First-principles data

When ZnTe (F-43m) is measured, the density is 5.7 g/cm³ (300 K). With SCAN, we obtain for ZnTe (F-43m) a ρ of 5.68 g/cm3.
With PBEsol, we obtain for InZr3N2 (P63/mmc) a volume per atom of 15 Å³/atom.
Calculations on P4Se3 (Pnma) with r²SCAN+D4 yield a bulk modulus B_0 of 9 GPa.
Calculations on YSe5 (Cmcm) with r²SCAN+rVV10 yield a ρ of 4.88 g/cm3, an energy relative to competing phases of 185 meV atom⁻¹, an E_coh per atom of 3.72 eV atom⁻¹ and an electronic density of states at the Fermi level N(E_F) of 0.53 per eV per atom.
With r²SCAN+rVV10, we obtain for MgAl2S4 (P-3m1) an aa component of the lattice thermal conductivity tensor at 300 K (BTE with r2SCAN force constants) of 26.62 W/m-K, a lattice thermal conductivity along the b axis at 300 K (BTE, r2SCAN) of 26.62 W/m-K, a lattice thermal conductivity along the c axis at 300 K (BTE, r2SCAN) of 3.08 W/m-K, a thermal-conductivity-weighted median phonon mean free path at 300 K from r2SCAN BTE calculations of 58.1 nm, an isotope-pure κ_ph at T = 300 K, averaged over directions (BTE, r2SCAN) of 19.01 W/m-K and a four-phonon scattering rate of heat-carrying phonons normalized to their total rate at 300 K (Boltzmann equation, r2SCAN functional) of 5.5 %.
With r²SCAN+U, we obtain for Y3WO7 (Cmcm) (remark: the magnetic order is undecided) a maximum on-site magnetic moment of 0.45 Bohr magnetons, a net magnetization of 0.08 T and an E(lowest non-FM order) − E(FM) of 0.0 meV per magnetic atom.
With PBEsol, for the best-conducting or the mean polarisation, we obtain for NaB6 (Pm-3m) (wavelength: 800, thickness: 10) a lowest plasmon energy (best-conducting or mean polarization) of 2.14 eV.
Calculations on the (112) surface of MgNiIn4 (Cmcm) (spin polarization neglected) with r²SCAN+rVV10 yield a surface formation energy of 0.8 J/m2.
Calculations on the (112) surface of LuWN2 (Pnma) with r²SCAN+rVV10 yield a WF of 4.2 eV.
With r2SCAN, we obtain for the (10-12) surface of Y10Ge3Bi3 (P-62m) a surface formation energy of 1.0 J/m2.
Experimentally, BaCN2 (tetragonal, I4/mcm) has a bulk modulus of 69 GPa (powder, 300 K, high-pressure synchrotron X-ray diffraction in diamond anvil cell). Calculations on BaCN2 (R-3c) with r2SCAN yield a bulk modulus B_0 of 40 GPa.
With Boltzmann equation in the hybrid HSE06, we obtain for La2NiTiO6 (P21/c) (temperature: 300) an avg. phonon linewidth/frequency (300 K, BTE, HSE06) of 3.14 % and an off-diagonal share of the lattice thermal conductivity at 300 K in an HSE06 BTE calculation of 11.31 %.
In experiments on SnS2 (P-3m1), the band gap is 2.28 eV (single crystal, XPS and inverse photoemission). With r2SCAN, we obtain for SnS2 (Fd-3m) a calculated E_gap of 1.5 eV.
Calculations on CaMnO3 (Pnma) with Boltzmann equation in r²SCAN yield a Wigner coherence term as a fraction of the total lattice thermal conductivity at 300 K (r2SCAN, Boltzmann transport) of 8.25 % and a mean phonon Γ/ω at 300 K (r2SCAN BTE) of 1.71 %.
Calculations on L21 GdCu2In with r2SCAN yield a magnetic moment of 0.0 μB per atom.
Calculations on CsYCdSe3 (Cmcm) with r²SCAN's harmonic phonons, and in part a learned potential's expansion of a structure that it relaxed and DFT didn't yield a band gap shift due to zero-point motion, with phonons from r2SCAN of -120 meV, a band gap renormalization at 300 K relative to the static lattice (r2SCAN phonons) of -286 meV and a temperature coefficient of the bandgap dE_g/dT around 300 K using r2SCAN phonons of -0.732 meV/K.